DFT results

| Crystal | Symmetry | Case | Functional | Remark | Result | measured |
|---|---|---|---|---|---|---|
| cubic Cd3GeTe4 | Pm-3m, #221 | - | DFT-HSE06 | - | D(E) averaged from about 0.2 eV below to about 0.2 eV above E_F 0.245 states/eV per atom; isotropic shear modulus μ (Hill approximation) 25.54 GPa; Young's modulus (Voigt–Reuss–Hill average) 66.10 GPa; stiffness matrix element C11 95.00 GPa; stiffness matrix element C12 32.61 GPa; stiffness matrix element C44 22.34 GPa | - |
| cubic MnFeRhGe | F-43m, #216 | -2.4% (111) biaxial strain | HISS | doubtful: the cells may be in different spin or electronic states, so their differences needn't come from the stated change | D(E) averaged from about 0.2 eV below to about 0.2 eV above E_F 0.249 states/eV per atom; spin polarization P close to the Fermi level 23.28 %; maximum site-projected spin moment 3.909 Bohr magnetons | - |
| cubic MoMnFeZn | F-43m, #216 | - | DFT (LDA) | - | D(E) averaged from about 0.2 eV below to about 0.2 eV above E_F 1.025 states/eV per atom; mean Fermi speed 1.913 10⁵ m/s; spin polarization P close to the Fermi level -58.84 %; maximum site-projected spin moment 0.514 Bohr magnetons; magnetocrystalline anisotropy per atom (positive favours an easy axis over an easy plane) 0.000 meV/atom; K_MCA (> 0 for an easy axis) 0.000 MJ/m³ | - |
| Hf6MoSi | Pm-3 | - | MS-PBEl | - | D(E) averaged from about 0.2 eV below to about 0.2 eV above E_F 1.603 states/eV per atom | - |
| Li3Ag2Cu | Amm2 | -3% biaxial strain in the (001) plane, other dimensions held | r2SCAN+rVV10 | - | D(E) averaged from about 0.2 eV below to about 0.2 eV above E_F 0.298 states/eV per atom; energy difference ΔE with respect to the unstrained lattice 11.26 meV/atom; average in-plane normal stress (+ tensile, − compressive) -4.283 GPa | - |
| orthorhombic Au4NiGa | Cmmm, #65 | - | r2SCAN+rVV10 | - | D(E) averaged from about 0.2 eV below to about 0.2 eV above E_F 0.377 states/eV per atom | - |
| InTe | Fm-3m | +1% uniaxial strain along [110] | HSE03 | - | D(E) averaged from about 0.2 eV below to about 0.2 eV above E_F 0.457 states/eV per atom; mean Fermi speed 10.04 10⁵ m/s | - |
| orthorhombic TiNbRu3Al3 | Pmm2, #25 | - | DFT-HSE06 | - | D(E) averaged from about 0.2 eV below to about 0.2 eV above E_F 0.444 states/eV per atom | - |
| CsCl-type ruthenium monoaluminide | - | -1.6% (110) biaxial strain | HISS+SOC | - | D(E) averaged from about 0.2 eV below to about 0.2 eV above E_F 0.544 states/eV per atom; mean Fermi speed 7.096 10⁵ m/s; energy difference ΔE with respect to the unstrained lattice 9.603 meV/atom; average in-plane normal stress (+ tensile, − compressive) -7.768 GPa | - |
| monoclinic In5Sn2 | C2/m, #12 | uniaxial strain ∥ [100]: +1.5%, transverse dimensions constant | DFT-PBEsol | doubtful | D(E) averaged from about 0.2 eV below to about 0.2 eV above E_F 0.452 states/eV per atom | - |
| hexagonal Zr6GaP2 | P-62m, #189 | - | DFT-HSE06 | - | D(E) averaged from about 0.2 eV below to about 0.2 eV above E_F 0.216 states/eV per atom | - |
| tetragonal silver gallium ditelluride | I4/mcm, #140 | - | DFT-PBEsol | - | D(E) averaged from about 0.2 eV below to about 0.2 eV above E_F 0.182 states/eV per atom | - |
| tetragonal Pd2CuIn | P4/mmm, #123 | +1% (110) biaxial strain | TM | - | D(E) averaged from about 0.2 eV below to about 0.2 eV above E_F 0.224 states/eV per atom | - |
| β-cobalt metal | - | - | DFT-PBEsol | - | D(E) averaged from about 0.2 eV below to about 0.2 eV above E_F 1.144 states/eV per atom; mean Fermi speed 3.738 10⁵ m/s; spin polarization P close to the Fermi level -74.06 %; isotropic shear modulus μ (Hill approximation) 115.2 GPa; Young's modulus (Voigt–Reuss–Hill average) 298.5 GPa; stiffness matrix element C11 333.1 GPa | Young's modulus = 199.7 GPa (β (fcc), 298 K), C11 = 225 GPa (298 K); Co (hcp, P63/mmc): shear modulus = 76.4 GPa |
| orthorhombic InCu5Sn2 | Pmm2, #25 | - | DFT-r2SCAN | - | D(E) averaged from about 0.2 eV below to about 0.2 eV above E_F 0.279 states/eV per atom | - |
| tetragonal Ba5AuZn4 | P4/mmm, #123 | - | DFT-r2SCAN | - | D(E) averaged from about 0.2 eV below to about 0.2 eV above E_F 0.861 states/eV per atom; isotropic shear modulus μ (Hill approximation) 13.80 GPa; Young's modulus (Voigt–Reuss–Hill average) 34.97 GPa; stiffness matrix element C11 39.37 GPa; stiffness matrix element C12 18.15 GPa; stiffness matrix element C13 17.81 GPa | - |
| tetragonal SmCoSn | P4/nmm, #129 | - | DFT-PBEsol | - | D(E) averaged from about 0.2 eV below to about 0.2 eV above E_F 4.904 states/eV per atom; spin polarization P close to the Fermi level 84.81 %; maximum site-projected spin moment 5.454 Bohr magnetons | - |
| tetragonal Pt6GaGe | I-42m, #121 | -0.8% (001) biaxial strain | DFT-HSE06 | - | D(E) averaged from about 0.2 eV below to about 0.2 eV above E_F 0.420 states/eV per atom; energy difference ΔE with respect to the unstrained lattice 1.374 meV/atom; average in-plane normal stress (+ tensile, − compressive) -1.795 GPa | - |
| tetragonal MnPd | P4/mmm, #123 | - | DFT-HSE06 | not the ground state | D(E) averaged from about 0.2 eV below to about 0.2 eV above E_F 0.261 states/eV per atom; spin polarization P close to the Fermi level -24.21 %; maximum site-projected spin moment 4.378 Bohr magnetons | MnPd (CuAuI type, P4/mmm): ordered moment = 4.4 μB (for Mn, 298 K, neutron diffraction) |
| cubic Cr3Ni | Pm-3n, #223 | - | AM05 | - | D(E) averaged from about 0.2 eV below to about 0.2 eV above E_F 1.430 states/eV per atom | - |
| tetragonal Fe4Pd3 | I4/mmm, #139 | - | DFT-PBEsol | - | D(E) averaged from about 0.2 eV below to about 0.2 eV above E_F 0.724 states/eV per atom; spin polarization P close to the Fermi level -60.88 %; maximum site-projected spin moment 2.877 Bohr magnetons | - |
| tetragonal CrPt7 | I4/mmm, #139 | ε_[001] = +3%, uniaxial | N12 | - | D(E) averaged from about 0.2 eV below to about 0.2 eV above E_F 1.469 states/eV per atom; spin polarization P close to the Fermi level 29.96 %; maximum site-projected spin moment 2.474 Bohr magnetons | - |
| rhombohedral Ta5W3 | R32, #155 | - | OFR2 | - | D(E) averaged from about 0.2 eV below to about 0.2 eV above E_F 1.048 states/eV per atom | - |
| cubic BaAlBr6 | Fm-3m, #225 | - | r2SCAN-L | - | D(E) averaged from about 0.2 eV below to about 0.2 eV above E_F 1.379 states/eV per atom | - |
| tetragonal Al5SiTe4 | I4/m, #87 | - | DFT-HSE06 | - | D(E) averaged from about 0.2 eV below to about 0.2 eV above E_F 0.242 states/eV per atom | - |
| cubic Ag3AsSe4 | P-43m, #215 | - | DFT (LDA) | doubtful | D(E) averaged from about 0.2 eV below to about 0.2 eV above E_F 0.476 states/eV per atom | - |
| orthorhombic TiW2Al6 | C222, #21 | under 6 GPa | DFT-r2SCAN | - | D(E) averaged from about 0.2 eV below to about 0.2 eV above E_F 0.712 states/eV per atom | - |
| hexagonal Mo4CrAlN2 | P-6m2, #187 | - | DFT-r2SCAN | - | D(E) averaged from about 0.2 eV below to about 0.2 eV above E_F 0.877 states/eV per atom | - |
| tetragonal CsIn2P | I41/amd, #141 | - | DFT-PBEsol | - | D(E) averaged from about 0.2 eV below to about 0.2 eV above E_F 0.689 states/eV per atom | - |
| monoclinic Sr2MoAgO6 | C2/m, #12 | - | DFT (LDA) | - | D(E) averaged from about 0.2 eV below to about 0.2 eV above E_F 0.392 states/eV per atom | - |
| HfAlN | P4/nmm | - | BEEF-vdW | - | D(E) averaged from about 0.2 eV below to about 0.2 eV above E_F 0.308 states/eV per atom; isotropic shear modulus μ (Hill approximation) 85.51 GPa; Young's modulus (Voigt–Reuss–Hill average) 211.6 GPa; stiffness matrix element C11 321.3 GPa; stiffness matrix element C12 138.0 GPa; stiffness matrix element C13 74.85 GPa | - |
| tetragonal TiRuIr2 | P4/mmm, #123 | - | r2SCAN+SOC | - | D(E) averaged from about 0.2 eV below to about 0.2 eV above E_F 0.978 states/eV per atom | - |